Simulation summary

## As₂GaIn₂Sb in P3m1, no. 156
PBE+D4 results
electronic density of states near the Fermi level (within about 0.2 eV): 0.068 states/eV per atom

## Bi₈I₂KNaO₁₂ in Immm, no. 71
DFT (PBE) results
remark: doubtful
hole effective mass (harmonic mean over directions): 1.489 m_0

## fcc K
DFT (PBEsol) results
remark: doubtful
atomic volume: 70.9 Å³ per atom
observed: K (Im-3m): volume 71.77 Å³/atom (66 K, diffraction)

## Al₂GaP₃(010) surface in Imm2, no. 44, 17.4 Å thick film
DFT (PBEsol) results
ionization potential: 5.54 eV